First-principles data

| compound | space group | system | experiment | theory | volume [Å3/atom] |
|---|---|---|---|---|---|
| ordered Ta0.5Nb0.5As0.5P0.5 | Imm2 | +1% uniaxial strain along [100] | - | PET-OMat-S (machine-learned potential) | 16.9 |
| dolomite-type Mg0.5Cd0.5CO3 | R-3 | - | volume 10.30 Å³/atom (diffraction) | LDA | 10.1 |